Computed values

Q: What does DFT-HSE06 give for Mg₂VNi₃Sb₃ in Cc?
A: The calculated band gap Eg is 0.58 eV.

Q: What does r2SCAN+rVV10 give for Na₂HgSnCl₆ in R3?
A: The calculated band gap Eg is 1.94 eV.

Task: estimate the DFT-HSE06 result for KCdIrCl₆ in P312.
Answer: calculated band gap Eg 3.77 eV

Q: What does r2SCAN+rVV10 give for C₁₀H₁₃ClN₂O₄S in C2/m?
A: The calculated band gap Eg is 3.30 eV.

Task: estimate the DFT-HSE06 result for C₉H₁₅N₉OZn in Cc.
Answer: calculated band gap Eg 5.97 eV

Task: estimate the DFT-r2SCAN result for MnPd₁₂Cu₆ in R-3.
Answer: calculated band gap Eg 0.00 eV

Task: estimate the DFT-HSE06 result for CaCrOTe2 in C2/m.
Answer: calculated band gap Eg 0.00 eV

Task: estimate the DFT-HSE06 result for FrBaNbS₄ in P2₁/m.
Answer: calculated band gap Eg 3.19 eV

Task: estimate the DFT-HSE06 result for Nb4VS8 in P63/mmc.
Answer: calculated band gap Eg 0.00 eV

Task: estimate the DFT-HSE06 result for HgZnO₂ in Pna2₁.
Answer: calculated band gap Eg 2.65 eV

Q: What does r2SCAN+rVV10 give for Rb3Tm2Cu4Br13 in Pn-3 (remark: 4f levels left out)?
A: The calculated band gap Eg is 2.45 eV.

Task: estimate the DFT-HSE06 result for HfSnS₃ in P2₁/m.
Answer: calculated band gap Eg 0.93 eV

Q: What does DFT-r2SCAN give for BaCaRu₂O₈ in R-3?
A: The calculated band gap Eg is 1.24 eV.

Q: What does DFT-HSE06 give for BaGa₂O(BO₃)₂ in R32?
A: The calculated band gap Eg is 5.72 eV.

Q: What does DFT-HSE06 give for MgHgS₂ in P-4m2?
A: The calculated band gap Eg is 2.08 eV.

Q: What does DFT-r2SCAN give for Ba3CaRh2O9 in P-3m1?
A: The calculated band gap Eg is 0.00 eV.

Task: estimate the DFT-HSE06 result for CaV3O7 in Pnma.
Answer: calculated band gap Eg 3.89 eV

Q: What does DFT-HSE06 give for CaMoO3(SeO3) in P-1?
A: The calculated band gap Eg is 3.42 eV.

Task: estimate the DFT-r2SCAN result for Ba₃OsO₇ in P4/mbm.
Answer: calculated band gap Eg 0.44 eV

Task: estimate the DFT-HSE06 result for MgInVS₄ in Imma.
Answer: calculated band gap Eg 1.75 eV

Q: What does r2SCAN+rVV10 give for BaTiSe3 in C2221?
A: The calculated band gap Eg is 0.00 eV.
In experiments on BaTiSe3 (P31c), the band gap is 0.2 eV (lowest absorption edge in polarised infrared transmission).

Task: estimate the DFT-HSE06 result for Sr2LaGaSe5 in Cmc21.
Answer: calculated band gap Eg 1.95 eV

Q: What does DFT-HSE06 give for C8H18Cl4N2O4Pt in P21/c?
A: The calculated band gap Eg is 3.73 eV.

Q: What does DFT-HSE06 give for Sr3AsN in P21/m?
A: The calculated band gap Eg is 1.12 eV.

Task: estimate the DFT-HSE06 result for SmPtF7 in P21/c (remark: 4f levels left out).
Answer: calculated band gap Eg 4.70 eV

Task: estimate the DFT-HSE06 result for FeRh₂ in P-3m1.
Answer: calculated band gap Eg 0.00 eV

Task: estimate the DFT-HSE06 result for orthorhombic Sb2Se3 in Pnma.
Answer: calculated band gap Eg 0.76 eV
In experiments on it, the band gap is 1.2 eV (300 K).

Q: What does DFT-HSE06 give for C₁₇H₁₈O₃ in P-1?
A: The calculated band gap Eg is 3.45 eV.

Q: What does DFT-r2SCAN give for Nb₇Ru in I4/mmm?
A: The calculated band gap Eg is 0.00 eV.

Q: What does DFT-HSE06 give for Fe4Rh3Ir in Pmmm?
A: The calculated band gap Eg is 0.00 eV.

Task: estimate the DFT-r2SCAN result for BeAl₂S₄ in I-42m.
Answer: calculated band gap Eg 3.44 eV

Task: estimate the DFT-r2SCAN result for HfTi5Mn4 in P4/mmm.
Answer: calculated band gap Eg 0.00 eV